Simulation summary

We ran r2SCAN on Cu4BaSe3 in R-3m and found that its formation energy is -0.61 eV per atom. We ran PBE on AlPt2Sr2 in Immm and found that its formation energy is -0.87 eV per atom. When alpha-LiAlO2 in R-3m is calculated with r2SCAN+rVV10, the formation energy is -3.01 eV per atom. As measured, LiAlO2 (phase not stated) has a formation enthalpy of -1189.6 kJ/mol (298 K). When Pd2IrSc3Sm3 in P-62m is calculated with r2SCAN, the formation energy is -0.68 eV per atom. When HfCl (hafnium monochloride) in R-3m is calculated with r2SCAN+rVV10, the formation energy is -1.54 eV per atom. We ran PBE on orthorhombic MnFeP in Pnma and found that its formation energy is -0.56 eV per atom. We ran r2SCAN on KPt2Si in P-3m1 and found that its formation energy is -0.40 eV per atom. We ran r2SCAN on B-tantalum(V) oxide and found that its formation energy is -3.09 eV per atom. In experiments on Ta2O5 (phase not stated), the formation enthalpy is -2090.9 kJ/mol (298 K). When BaReOsP2 in P4/nmm is calculated with PBE, the formation energy is -0.61 eV per atom. When ZnAl2Se4 (zinc aluminum selenide) in I-4 is calculated with r2SCAN, the formation energy is -0.99 eV per atom. When SrBr2 (strontium bromide) in Pnma is calculated with r2SCAN+rVV10, the formation energy is -2.42 eV per atom. When SrBr2 (P4/n) is measured, the formation enthalpy is -171 kcal/mol (298 K). When In3Pd4Cs2 in P-3m1 is calculated with LDA, the formation energy is -0.36 eV per atom. When ThRuGe2 in Pnma is calculated with PBEsol, the formation energy is -0.70 eV per atom. When Sr3Ca3IrPt2 in P-6 is calculated with r2SCAN, the formation energy is -0.60 eV per atom. When Lu2W3O12 (lutetium tungstate) in R-3c is calculated with r2SCAN, the formation energy is -2.83 eV per atom. When V2InK3O8 in P-3m1 is calculated with r2SCAN, the formation energy is -2.41 eV per atom. We ran r2SCAN+rVV10 on BaUO4 (barium uranate) in R-3m and found that its formation energy is -3.42 eV per atom. As measured, BaUO4 (Pbcm) has a formation enthalpy of -1994 kJ/mol (compiled experimental value). When PrHoAl4 in P6/mmm is calculated with BEEF-vdW, the formation energy is -0.49 eV per atom. We ran r2SCAN on Co2CaO4 in P2_1/m and found that its formation energy is -1.94 eV per atom. We ran r2SCAN+rVV10 on Li2TiCl6 in P-31m and found that its formation energy is -2.00 eV per atom. We ran HSE06+D3 on IrPTe in Pca2_1 and found that its formation energy is -0.77 eV per atom. When cubic perovskite PaRbO3 is calculated with r2SCAN+rVV10, the formation energy is -3.40 eV per atom. When Al5CuHf2 in P4/mmm is calculated with r2SCAN, the formation energy is -0.43 eV per atom. We ran r2SCAN on TiBaGe3O9 in P-6c2 and found that its formation energy is -2.40 eV per atom.